Calculated properties

Measurements on ZnSiO3 (phase not stated) find a formation enthalpy of -1232 kJ/mol (298 K).
Task: estimate the HSE06 hybrid DFT result for ilmenite-type ZnSiO₃ in #148.
Answer: formation energy -2.26 eV per atom

Task: estimate the r²SCAN+D4 result for AuSbTe in #156.
Answer: formation energy -0.08 eV per atom

Task: estimate the DFT-LDA result for the potassium rhodium phosphide KRh₂P₂ in #139.
Answer: formation energy -0.79 eV per atom

Task: estimate the r2SCAN meta-GGA result for HgIn in P-6m2.
Answer: formation energy 0.01 eV per atom

Q: What does r2SCAN meta-GGA give for La₂Bi₃Te₃I₉ in #8?
A: The formation energy is -1.04 eV per atom.

Q: What does r²SCAN+rVV10 give for the potassium thallium telluride KTlTe₂ in #187?
A: The formation energy is -0.59 eV per atom.

Q: What does DFT (PBEsol) give for the Li-Mg-Rh-Zn compound LiMgRhZn in #216?
A: The formation energy is -0.36 eV per atom.

Task: estimate the DFT (PBEsol) result for ThCo2Be2 in I4/mmm.
Answer: formation energy -0.26 eV per atom

Q: What does r2SCAN meta-GGA give for the Sr-Cu-Ga compound SrCuGa in #187?
A: The formation energy is -0.30 eV per atom.

Measurements on Mg2Si (Fm-3m) find a formation enthalpy of -67 kJ/mol.
Q: What does HSE06 hybrid DFT give for β-Mg₂Si?
A: The formation energy is -0.19 eV per atom.

Task: estimate the r²SCAN+rVV10 result for Ti2O3(CNO)2 in Cm.
Answer: formation energy -1.29 eV per atom

Task: estimate the r²SCAN+rVV10 result for BaIBr in #160.
Answer: formation energy -2.10 eV per atom

Q: What does DFT (PBE) give for the Mg-Ni-Sn compound MgNi₂Sn in #225?
A: The formation energy is -0.27 eV per atom.

Q: What does r2SCAN meta-GGA give for PoTe in #164?
A: The formation energy is 0.05 eV per atom.

Q: What does r2SCAN meta-GGA give for Na₂SrP₄O₁₂ in #125?
A: The formation energy is -2.57 eV per atom.

Q: What does r2SCAN meta-GGA give for the Sc-Rh-Ir compound Sc₂RhIr in #225?
A: The formation energy is -1.12 eV per atom.

Task: estimate the r²SCAN+rVV10 result for Ga₂SnGeO₂(BO₃)₂ in #11.
Answer: formation energy -2.09 eV per atom

Task: estimate the r2SCAN meta-GGA result for the potassium scandium rhenium oxide K₂ScReO₆ in #99.
Answer: formation energy -2.40 eV per atom

Task: estimate the HSE06 hybrid DFT result for rhombohedral CsGeCl₃ in #160.
Answer: formation energy -1.42 eV per atom

Q: What does r2SCAN meta-GGA give for the Rh-Be compound RhBe₃ in #139?
A: The formation energy is -0.44 eV per atom.

Q: What does r²SCAN+rVV10 give for K₂Al₂As₂O₇ in #143?
A: The formation energy is -2.31 eV per atom.

Task: estimate the HSE06 hybrid DFT result for Nb₃As₂Se₅ in #107.
Answer: formation energy -0.81 eV per atom

Q: What does rev-vdW-DF2 give for YBiTe8 in P4mm?
A: The formation energy is -0.37 eV per atom.

Q: What does r2SCAN meta-GGA give for ScPSO₇ in #1?
A: The formation energy is -2.39 eV per atom.

Q: What does DFT (PBEsol) give for Mg2Pd2Sn in R-3m?
A: The formation energy is -0.58 eV per atom.

Task: estimate the r2SCAN meta-GGA result for the thallium niobium oxide Tl₃NbO₄ in #40.
Answer: formation energy -1.70 eV per atom

Task: estimate the vdW-DF-cx result for the silver gold bromide AgAuBr₂ in #12.
Answer: formation energy -0.13 eV per atom

Q: What does r2SCAN meta-GGA give for La4AgCd3 in Im-3m?
A: The formation energy is -0.33 eV per atom.

Q: What does r²SCAN+rVV10 give for the thallium chromium tin sulfide TlCrSnS₄ in #6?
A: The formation energy is -0.73 eV per atom.

Q: What does r2SCAN meta-GGA give for the Li-Sr-Ag compound Li₂SrAg₂ in #139?
A: The formation energy is -0.18 eV per atom.

As measured, Zr2Co (I4/mcm) has a formation enthalpy of -79.19 kJ/mol (298 K, direct synthesis calorimetry).
Q: What does r2SCAN meta-GGA give for the Zr-Co compound Zr₂Co in #140?
A: The formation energy is -0.17 eV per atom.

Task: estimate the r²SCAN+rVV10 result for SrB₆O₁₀ in #144.
Answer: formation energy -2.65 eV per atom